Calculated properties

ordered Hf0.5Ti0.5N [P-6m2]
functional: DFT-PBE
formation energy: -1.58 eV per atom

AuCu3-type YIn3 [Pm-3m], external pressure of 2 GPa
functional: DFT-PBEsol
volume: 23.1 Å³ per atom
observed: YIn3 (Pm-3m) at ambient pressure: volume = 24.33 Å³/atom (diffraction)

rock-salt RbF [Fm-3m]
functional: DFT-PBE
remark: doubtful
hole mass (harmonic mean over directions): 2.801 m_e

rhombohedral BaTiO3, uniaxially strained by -1.5% along [0001]
functional: PET-MAD-S 1.6 (machine-learned potential)
volume: 12.9 Å³ per atom
observed: unstrained BaTiO3 (R3m): volume = 12.84 Å³/atom (diffraction)

α-Sn [Fd-3m]
functional: r2SCAN+rVV10
volume: 34.9 Å³ per atom
observed: volume = 34.19 Å³/atom (diffraction)

TaTi2C2N [P-3m1]
functional: DFT-PBEsol
density: 8.646 g/cm³
mean distance to the nearest neighbour: 2.149 Å
lattice constant a: 3.058 Å
lattice constant c: 7.462 Å
mean distance from the Ta site to its 6 nearest neighbours: 2.194 Å

L12 TiPd3
functional: DFT-PBEsol
phonon-limited resistivity at 300 K: 11.8 μΩ cm

rock-salt CsF [Fm-3m], -1% biaxial strain in the (001) plane
functional: PET-OMAD-S (machine-learned potential)
volume: 25.9 Å³ per atom
observed: unstrained CsF (Fm-3m): volume = 27.11 Å³/atom (diffraction)

Pt3Cu [Pm-3m], lattice fixed to that of Au3Cu
functional: DFT (r2SCAN)
electron-phonon coupling constant λ: 0.572
electrons' mean free path at 300 K: 6.450 nm

wurtzite AlN, external pressure of 8 GPa
functional: revTPSS
lowest optical phonon at the zone centre (negative if imaginary): 234.2 cm⁻¹

ZrTi2TaN4 [P4mm]
functional: DFT-PBEsol
density: 8.550 g/cm³
mean distance to the nearest neighbour: 2.102 Å
lattice constant a: 3.079 Å
lattice constant c: 8.685 Å
mean distance from the Ta site to its 6 nearest neighbours: 2.185 Å

rock-salt CaO [Fm-3m]
functional: DFT-PBEsol
theoretical smallest direct gap: 3.899 eV
observed: smallest direct gap = 6.88 eV (NaCl type, single crystal, 2 K, direct gap at X point)

Al2BP3 [I-4m2]
functional: hybrid DFT (HSE06)
theoretical band gap: 1.59 eV

beta-LiAl [Fd-3m]
functional: DFT-PBE
formation energy: -0.19 eV per atom
observed: formation enthalpy = -13 kcal/mol (298 K)

hexagonal MoP, external pressure of 8 GPa
functional: DFT-PBEsol
bulk modulus: 272 GPa
observed: MoP (WC-type hexagonal, P-6m2): bulk modulus = 213 GPa (powder, 300 K, high-pressure synchrotron XRD)

Sc2GaN3 [Immm]
functional: MACE-MPA-0 (machine-learned potential)
volume: 10.9 Å³ per atom